Simulation summary

SrH₂ in P6₃/mmc, no. 194 by PBEsol -> volume 13.3 Å³ per atom; vs observed: SrH2 (Pnma): volume 14.93 Å³/atom (293 K, diffraction)